Simulation summary

According to PBE0@PBE, AlAgLi2N2 (space group Pmn21, No. 31) (P = 3 GPa) has a calculated E_gap of 2.01 eV.
At the HSEsol level, InScYN3 (space group P3m1, No. 156) (+3.6% [11-20]/[0001] shear strain) shows a calculated E_gap of 2.14 eV.
According to GW (G0W0 from PBE), rutile titanium(IV) oxide (biaxially strained by +1.5% in the (001) plane, cell otherwise fixed) has a calculated E_gap of 3.19 eV. When unstrained TiO2 (rutile, P42/mnm) is measured, the band gap is 3.0 eV.
According to HSEsol, CaPbTi2O5S (space group Amm2) has a calculated E_gap of 2.85 eV.
According to r2SCAN, ScBN2 (space group P3m1) (on the lattice of AlBN2) has a calculated E_gap of 2.00 eV.
According to PBE+D3(BJ), lithium aluminum tetrabromide (space group P-4m2, No. 115) has a calculated E_gap of 0.71 eV.
At the HSE06@PBE level, Mg2SiO4 (space group I4/mmm) shows a calculated E_gap of 5.24 eV. In experiments on Mg2SiO4 (forsterite, Pnma), the band gap is 8.8 eV (298 K, approximate value).
According to GW (G0W0 from PBE), orthorhombic barium metatitanate (biaxially strained by -2.4% in the (001) plane, cell otherwise fixed) (remark: doubtful: the step to a band edge, which was taken from another method's bands, may not hold here) has a calculated E_gap of 3.53 eV. Experimentally, unstrained BaTiO3 (P4mm) has a band gap of 3.2 eV.
At the PBE level, Zr2TiNiSi4 (space group Pm) (-1% biaxial strain in the (010) plane) shows a calculated E_gap of 0.00 eV.
According to PBEsol, Hf5C2N3 (space group I4/mmm, No. 139) has a calculated E_gap of 0.00 eV.
At the r2SCAN0 level, Zr5MgBa4O15 (space group Cmmm, No. 65) shows a calculated E_gap of 5.48 eV.
At the PBE level, FeMgO2 (space group Pmmm, No. 47) (biaxially strained by +1% in the (001) plane, cell otherwise fixed) shows a calculated E_gap of 0.00 eV.
According to PBEsol, Co9NbTa2 (space group P-3m1, No. 164) (+1.5% uniaxial deformation along [11-20]) has a calculated E_gap of 0.00 eV.
According to r2SCAN+rVV10, antimony sesquioxide (space group Pccn, No. 56) has a calculated E_gap of 2.16 eV. In experiments on it, the optical gap is 3.3 eV (orthorhombic).
According to HSE06@PBE, an ultrathin sheet of BiSb3Te6 has a calculated E_gap of 1.16 eV.
At the rSCAN level, Cd2PI (space group P3m1, No. 156) (biaxially strained by -1.6% in the (0001) plane) shows a calculated E_gap of 0.22 eV.
At the HSE06@PBE level, AlBN2 (space group P3m1, No. 156) shows a calculated E_gap of 3.05 eV.
At the PBEsol level, Ta3As5 (space group Pmmm, No. 47) shows a calculated E_gap of 0.00 eV.
At the HSE06 level, indium monobromide (space group Pm-3m, No. 221) shows a calculated E_gap of 1.67 eV. Experiment gives InBr (Cmcm) a band gap of 2.13 eV (an indirect exciton gap, at 2 K, by wavelength-modulated absorption, on a single crystal).
According to HSE06@PBE, diniobium pentoxide (space group Cmmm, No. 65) (+0.8% uniaxial deformation along [100]) has a calculated E_gap of 3.38 eV. Experiment gives unstrained Nb2O5 (phase not stated) a band gap of 3.49 eV.
According to revPBE, AISe (space group P3m1, No. 156) has a calculated E_gap of 0.00 eV. Measurements on AgInSe2 (I-42d) find a band gap of 1.18 eV.
According to HSEsol, ZrLi5P3 (space group C2/c, No. 15) has a calculated E_gap of 1.53 eV.
According to rSCAN, NbKO2S (space group P4mm, No. 99) has a calculated E_gap of 1.99 eV.
At the r2SCAN+SOC level, ThCN (space group C2/m, No. 12) (biaxially strained by +2% in the (100) plane) shows a calculated E_gap of 2.20 eV.